Simulation summary

Calculations on ordered In0.5Ga0.5As (#156) ((11-20)-plane biaxial strain: +1.5%) with PET-OMat-S+D3(BJ) (machine-learned potential) yield a volume of 26.3 Å³/atom.
Calculations on rock-salt ScN (Fm-3m) (on the lattice of HfN) with DFT (PBEsol) (remark: without LO-TO splitting) yield a highest zone-center phonon of 293 cm-1. When ScN (Fm-3m) is measured, the highest zone-centre phonon is 340.7 cm⁻¹ (film, spectroscopic ellipsometry).
Calculations on LaBiFe2O6 (#146) ((0001)-plane biaxial strain: +1%) with DFT (LDA) yield a largest spin moment on one atom of 3.870 μB.
Calculations on In4TeSe2S (P3m1) with PET-OMat-S+D3(BJ) (machine-learned potential) yield a lowest optical phonon at the zone centre (negative if imaginary) of 17.38 cm⁻¹.
Calculations on Na5Cl4Br (R-3m) (-2.25% biaxial strain in the (0001) plane) with optB88-vdW yield a mean in-plane stress, positive in tension of -1.164 GPa.
With PBE+rVV10L, we obtain for ordered Cd0.5Zn0.5Te (#160) (+2% equibiaxial strain in (0001), other strain components zero) an electron effective mass of 0.05 m_e.
With DFT (PBEsol), we obtain for Pb2HfTiO6 (#123) a computed smallest direct gap of 1.613 eV.
Calculations on lanthanum oxytelluride (#139) with DFT (PBE) (remark: without LO-TO splitting) yield a highest zone-center phonon of 405 cm-1.
With DFT (PBE), we obtain for Ba2SnTiO6 (#225) an energy relative to the P4/mmm structure of -8.16 meV/atom.
Calculations on AgCoO2 (P4/mmm) with BLYP (remark: not the ground state) yield a volume of 11.9 Å³/atom.
Calculations on NbMoO5 (#38) (+2.4% equibiaxial strain in (001), other strain components zero) with PET-OMat-S (machine-learned potential) yield an energy relative to the unstrained cell of 21.76 meV/atom and a mean in-plane stress, positive in tension of 9.721 GPa.
Calculations on scandium aluminate (#155) ((10-10)-plane biaxial strain: -1.5%) with PET-OMAD-S (machine-learned potential) yield an energy relative to the unstrained cell of 4.964 meV/atom and a mean in-plane stress, positive in tension of -5.408 GPa.
With GW (G₀W₀@PBE), we obtain for ordered Sn0.25Si0.75O2 (#65) (under uniaxial strain of +2.4% in the [100] direction) a computed smallest direct gap of 5.583 eV.
Calculations on TaNbW2Se8 (Pmm2) (-1.2% biaxial strain in the (010) plane) with r2SCAN+D3(BJ) yield a longest distance from Ta to its first shell of neighbours of 2.572 Å and a strain normal to the (010) plane of 0.444 %.
Calculations on CoNiO2 (#166) (under uniaxial strain of +1.5% in the [0001] direction) with DFT (PBEsol) yield a magnetic moment of 0.25 μB/atom.
Calculations on cadmium(II) chloride (#166) ((0001)-plane biaxial strain: +1%) with PBE+D3(BJ) (remark: without LO-TO splitting) yield a highest zone-center phonon of 222 cm-1.
Calculations on ordered Sn0.2Si0.8C (#160) with DFT (PBEsol) yield a hole mass (harmonic mean over directions) of 0.607 m_e.
With DFT (PBE), we obtain for InGaAlP3 (#8) (at 1 GPa) a lowest optical phonon at the zone centre (negative if imaginary) of 79.27 cm⁻¹, a mean electronic relative permittivity of 9.822 and a long-wavelength refractive index (mean over directions) of 3.134.
With SevenNet-0 (machine-learned potential), we obtain for RbIF2 (#166) an elastic constant C11 of 15.07 GPa, an elastic constant C12 of 18.00 GPa, an elastic constant C13 of 16.72 GPa, an elastic constant C33 of 84.76 GPa and an elastic constant C44 of 3.70 GPa.
Calculations on LiTl3Ga3Bi (P4mm) with DFT (PBEsol) yield a formation energy of -0.05 eV/atom.
With DFT (PBEsol), we obtain for InBi2Ga3N6 (P31m) a volume of 14.7 Å³/atom.
With PBE+U, we obtain for LaV2F11 (I4/mcm) a largest spin moment on one atom of 0.990 μB.
Calculations on potassium hexachlorotantalate(IV) (#225) (under uniaxial strain of +3% in the [110] direction) with DFT (PBEsol) yield a density of states within about 0.2 eV of the Fermi level of 0.790 states/eV per atom, an energy relative to the unstrained cell of 0.939 meV/atom and a uniaxial stress, positive in tension of 0.549 GPa.
With DFT (PBE), we obtain for stage-1 LiC6 ((0001)-plane biaxial strain: +3%) a density of states within about 0.2 eV of the Fermi level of 0.174 states/eV per atom, an energy relative to the unstrained cell of 46.23 meV/atom and a mean in-plane stress, positive in tension of 27.40 GPa.
Calculations on Ru2B3 (P63/mmc) with MACE-MPA-0 (machine-learned potential) yield a formation energy of -0.30 eV/atom.
With DFT (PBEsol), we obtain for Mg7Al (P-6m2) a density of states within about 0.2 eV of the Fermi level of 0.413 states/eV per atom.
With DFT (PBE), we obtain for Co3NiSi8 (#65) ((010)-plane biaxial strain: +1%) a lattice constant a of 7.660 Å, a lattice constant b of 10.62 Å, a lattice constant c of 3.834 Å, a density of 4.900 g/cm³, a mean distance to the nearest neighbour of 2.319 Å and a shortest distance from Si to its first shell of neighbours of 2.314 Å.
With HSE06@PBE, we obtain for ordered Ge1.5Si1.5N4 (#6) ((010)-plane biaxial strain: -2%) a computed band gap of 4.99 eV.
With PET-MAD-S 1.6+D3(BJ) (machine-learned potential), we obtain for Ba2PbSnF8 (#99) (remark: without LO-TO splitting) a highest zone-center phonon of 475 cm-1.
Calculations on double perovskite LiSr2ReO6 (#225) (under uniaxial strain of +1% in the [111] direction) with DFT (PBEsol) yield a volume of 12.0 Å³/atom.
Calculations on In4P2AsSb (#115) with PBE+D4 yield a bulk modulus of 55 GPa.
With DFT (LDA), we obtain for Ni4AuCuSn2 (#166) a density of states within about 0.2 eV of the Fermi level of 0.476 states/eV per atom.